Computed values

Compound  Symmetry  System  measured  Functional  Remark  Result
TiSTe  #164  (0001)-plane biaxial strain: -4.5%, cell clamped out of plane  -  r2SCAN meta-GGA  -  electronic density of states near the Fermi level (within about 0.2 eV) 0.466 states/eV per atom
InB₃P₂As₂  #38  -  -  TM  -  electronic density of states near the Fermi level (within about 0.2 eV) 0.050 states/eV per atom
CuNb₂CS₂  #156  pressurized to 5 GPa  -  DFT (PBEsol)  -  electronic density of states near the Fermi level (within about 0.2 eV) 0.278 states/eV per atom
intermetallic Nb₂PtPd  #123  -  -  DFT-LDA  -  mean atomic volume 16 Å³/atom
intermetallic ScTiZr₆Cu₄  #107  ε_biax = +1.2% in the (001) plane  -  r2SCAN meta-GGA  -  theoretical energy gap 0.0 eV
ω-Nb  #191  ε_[11̄00] = +3%, uniaxial  -  HSE06 hybrid DFT  without LO-TO splitting  ω_max(Γ) 197 cm-1
intermetallic Fe₃PtPd₂  #65  -  -  EAM (force field)  -  Hill shear modulus 56.53 GPa; polycrystalline Young's modulus (Hill) 153.3 GPa; Poisson's ratio (Voigt–Reuss–Hill average) 0.355; speed of sound (longitudinal, polycrystalline) 4.556 km/s; transverse sound velocity v_t of the polycrystalline aggregate 2.158 km/s; Debye temperature derived from elastic moduli 306.5 K
ZrZnCoAl  F-43m  -  -  HSE06 hybrid DFT  -  theoretical minimum direct band gap 1.181 eV; directional harmonic mean hole mass ⟨1/m_h*⟩⁻¹ 0.774 m0; Hill shear modulus 53.56 GPa; polycrystalline Young's modulus (Hill) 143.5 GPa; C11 189.3 GPa; C12 128.6 GPa
intermetallic SrMgPt₂Al  #119  -  -  SevenNet-0 (machine-learned potential)  -  Hill shear modulus 21.13 GPa; polycrystalline Young's modulus (Hill) 58.61 GPa; C11 96.13 GPa; C12 66.79 GPa; C13 84.65 GPa; C33 156.1 GPa
Cd2Zn4S3Se3  P3m1  -0.5% biaxial strain in the (10-10) plane  -  HSE06 hybrid DFT  -  mean atomic volume 23 Å³/atom
MoRbSeO₆  #149  ε_[112̄0] = +1%, uniaxial  -  r2SCAN meta-GGA  -  mean atomic volume 16 Å³/atom
NaTaOCl4  C2  -  -  DFT-LDA  -  lowest optical phonon frequency at Γ (imaginary shown as negative) 43.68 cm-1
W5AlN6  P3m1  -  -  HSE06 hybrid DFT  -  mean atomic volume 11 Å³/atom
BN  Fmm2  at 2 GPa  -  r2SCAN+rVV10  -  maximum first-shell bond length around nitrogen 1.442 angstrom; ΔV/V_0 -4.196 %
intermetallic La₄Pt₂CuAg₅  #42  -  -  rev-vdW-DF2  doubtful: it includes the strain energy of another functional's geometry  E_f -0.5 eV/atom
1T-HfSe2  P-3m1  -  smallest direct gap 2.02 eV (1T, reflectivity)  rev-vdW-DF2  -  theoretical minimum direct band gap 1.446 eV